Computed values

## L10 FePt in P4/mmm, (110) surface, 5.7 Å film
DFT-PBEsol results
mean density of states in a window of roughly ±0.2 eV centred on EF: 0.995 states/eV per atom
spin polarization near the Fermi level: -50.95 %
largest on-site spin moment: 3.178 μ_B

## In2Ga5AlN8 in Pm, no. 6, neutral vacancy on the nitrogen sublattice (site 8 of 8), 32-atom cell, from the pure elements
DFT-PBE results
formation energy E_f: 3.4 eV

## SnPbSi4C2Ge4 in Cm
DFT-r2SCAN results
formation energy from the elements: 0.4 eV/atom

## Cd5S3Se2 in Cm
DFT-PBE results
shortest interatomic distance: 2.565 Å

## Ge3SSeTe(11-20) surface in P3m1, no. 156, 7.9 Å film
DFT-PBEsol results
valence band maximum below the vacuum level: 4.9 eV

## MgCdCr4Se8 in F-43m, no. 216
r2SCAN0 results
calculated band-gap energy: 2.2 eV

## Hg2Zn2S3Se in P3m1
DFT-PBE results
shear modulus (VRH average): 20.44 GPa
Young's modulus (Voigt–Reuss–Hill average): 54.64 GPa
elastic stiffness c11: 80.78 GPa
elastic stiffness c12: 43.28 GPa
elastic stiffness c13: 37.66 GPa

## GaAlO3 in R3, Si substituting for Al (site 2 of 2), 1 in 8
MACE-MPA-0+D3(BJ) (machine-learned potential) results
energy of substitution: 1.1 eV

## GeSb2Te4(0001) surface in R-3m, no. 166, 12.9 Å film
DFT-PBEsol results
average nearest-neighbor distance ⟨dNN⟩: 2.958 Å
film thickness measured between the outermost atomic centers: 10.81 Å
shortest interatomic distance: 2.943 Å

## Li(110) surface in Im-3m, no. 229, 9.7 Å film
DFT-PBE results
WF: 3.3 eV
observed: Li (Im-3m): work function 2.9 eV

## Sn2GeSiO8 in C2/m, no. 12
DFT (LDA) results
unit-cell parameter a: 8.994 Å
b-axis lattice constant: 5.985 Å
c-axis lattice parameter: 4.519 Å

## calcite-type ScBO3
DFT-PBE results
calculated largest energy gap near the Fermi level: 4.135 eV
calculated HOMO-LUMO gap: 4.135 eV

## Sr6MgCdIr2O12 in R32, no. 155
DFT (LDA) results
formation energy from the elements: -2.5 eV/atom

## TiMo5 in P4/mmm, no. 123
DFT-PBE results
mean density of states in a window of roughly ±0.4 eV centred on EF: 0.638 states/eV per atom

## AlGaN2 in P3m1, (11-20) surface, 9.4 Å film
DFT-PBEsol results
average nearest-neighbor distance ⟨dNN⟩: 1.864 Å
film thickness measured between the outermost atomic centers: 7.979 Å
shortest interatomic distance: 1.797 Å

## Ga7AlP6Sb2 in Pm, no. 6
HSEsol results
calculated largest energy gap near the Fermi level: 0.800 eV
calculated HOMO-LUMO gap: 0.800 eV

## RuAl, (110) film, about 12 Å thick, with Zr for the outermost Al
DFT (LDA) results
average nearest-neighbor distance ⟨dNN⟩: 2.550 Å
z_max − z_min of the atomic positions: 10.88 Å
distance from a substituted site to the nearest host atom in the film: 2.567 Å

## Hf3ZrO8 in I-42m, no. 121
DFT-PBEsol results
remark: doubtful
conduction-band effective mass: 0.85 m₀

## Sn2Ge5C in Pm, no. 6
DFT (LDA) results
remark: doubtful: it includes the strain energy of another functional's geometry
formation energy from the elements: 0.5 eV/atom

## Bi3SbSe2Te4(010) surface in Cm, no. 8, 4.3 Å film
DFT-PBEsol results
CBM depth below vacuum: 3.6 eV

## AuCu3OS(11-20) surface in R3m, no. 160, 6.6 Å film
optB88-vdW results
remark: doubtful: it includes the strain energy of another functional's geometry
γ_surf: 0.6 J/m²

## TiPdSi2 in Pmn2_1, no. 31
DFT-PBE results
calculated band-gap energy: 0.0 eV

## RuNiSi2(110) surface in P4/mmm, no. 123, 4.1 Å film
RPBE results
remark: doubtful: it includes the strain energy of another functional's geometry
γ_surf: 1.0 J/m²

## Mo5Si3 in P6_3/mcm, no. 193, substitutional niobium on the molybdenum site (15-fold site), 1 in 20
DFT-PBE results
mean density of states in a window of roughly ±0.4 eV centred on EF: 0.815 states/eV per atom